First-principles data

| Formula | Symmetry | Functional | Volume [Å^3/atom] | lab value |
|---|---|---|---|---|
| Cs3 O4 V1 | Pnma | DFT (r2SCAN) | 23.6 | - |
| Bi2 Cl1 O4 Y1 | P4/mmm | r²SCAN+rVV10 | 16.4 | volume = 16.46 Å³/atom (diffraction) |
| Ge23 Hg3 | Pm-3n | r²SCAN+rVV10 | 22.8 | - |
| α-ThSi2-type LaGe2 | I41/amd | DFT (r2SCAN) | 24.1 | - |